ScPS2 (space group Cm) / DFT-PBEsol (remark: without LO-TO splitting) / maximum zone-center phonon frequency (no LO-TO splitting) 448 1/cm
LiYAuGa (space group F-43m, No. 216) / DFT-r2SCAN / density 8.261 g cm⁻³ / average nearest-neighbor distance 2.871 Å / cell length a 6.631 Å / average of the 8 shortest interatomic distances from the Ga site 2.871 Å
Zr2RuIn (space group P4/mmm) / DFT-PBEsol / DOS within ~0.2 eV of E_F 0.800 states/eV per atom
wurtzite mercury(II) sulfide / HSE06+D3(BJ) (remark: doubtful: it includes the strain energy of another functional's geometry) / energy difference ΔE with respect to the zincblende phase 2.77 meV per atom
Mg5ZnO6 (space group P-3m1, No. 164) / DFT-r2SCAN / volume per atom 9 Å³/atom
molybdenum triselenide (MoSe3) (space group Imma, No. 74) / rVV10 / DOS within ~0.4 eV of E_F 0.691 states/eV per atom
ScAgPb (space group F-43m, No. 216) / DFT-PBEsol / ΔE_f -0.3 eV/atom
K2PbHfTe4 (space group P2/m, No. 10), at a pressure of 2 GPa / PET-OMAD-S (machine-learned potential) / volume per atom 32 Å³/atom
BaMnWO6 (space group P312, No. 149), +1% [11-20] uniaxial strain / DFT-HSE06 (remark: without LO-TO splitting) / maximum zone-center phonon frequency (no LO-TO splitting) 819 1/cm
Ag3As11 (space group Cm), +1% biaxial strain in the (001) plane / DFT-r2SCAN (remark: doubtful: a label or description may not fit the structure that was computed) / average in-plane stress (tensile positive) 0.692 GPa
LiAuMoO4 (space group I-4) / DFT (LDA) (remark: doubtful: it relaxed to a cell whose proportions differ from the given one's by over 8%) / lowest zone-center optical phonon frequency (negative if imaginary) -43.94 1/cm
LaScCS (space group R3m) / optB88-vdW (remark: doubtful: the gap is so narrow that the bands may be inverted) / m_h* (harmonic average over directions) 0.470 m_e
Sb3AlAs4 (space group P3m1, No. 156), constrained to the In3AlAs4 lattice / DFT-r2SCAN / DOS within ~0.2 eV of E_F 0.380 states/eV per atom
BaHgO2 (space group P6_3/mmc, No. 194) / PET-OMAD-S (machine-learned potential) / volume per atom 23 Å³/atom [lab value: BaHgO2 (P6322): volume = 20.59 Å³/atom (diffraction)]
CaCuGe (space group P63/mmc) / GAM (remark: doubtful: it relaxed to a cell whose proportions differ from the given one's by over 8%) / volume per atom 20 Å³/atom [lab value: CaCuGe (Pna21): volume = 19.46 Å³/atom (diffraction)]
Ga3C (space group R-3m, No. 166) / DFT-PBEsol / B_0 85 GPa
InGaAl2N4 (space group Amm2, No. 38), biaxially strained by -1% in the (001) plane / MACE-MPA-0 (machine-learned potential) / volume per atom 12 Å³/atom
dimanganese boride (Mn2B) (space group I4/mcm, No. 140) / HSEsol / calculated bandgap 0.0 eV [lab value: Mn2B (phase not stated): band gap = 0 eV (a metal, no gap)]
Mg3IrGa3Ge2 (space group P-62m, No. 189) / r2SCAN+SOC / ΔE_f -0.3 eV/atom
LiVCoAl (space group F-43m, No. 216), biaxially strained by +1.2% in the (001) plane / PET-OMat-S (machine-learned potential) / strain energy E_s 2.617 meV per atom / average in-plane stress (tensile positive) 2.872 GPa
MgGa2Se4 (space group I-42m) / MS2 (remark: doubtful: it includes the strain energy of another functional's geometry) / ΔE_f -0.8 eV/atom
InMoO4F (space group C2/m, No. 12), -1.5% [001] uniaxial strain / PET-OMat-S (machine-learned potential) / volume per atom 18 Å³/atom
Sn2SSe3 (space group C2, No. 5) / DFT-PBEsol / lowest zone-center optical phonon frequency (negative if imaginary) 29.61 1/cm
BeAl2Te3Se (space group P1), +3% uniaxial strain along [100] / DFT-r2SCAN / longest Te–neighbour distance in the first coordination sphere 2.651 Å / strain averaged over the two transverse directions -0.887 %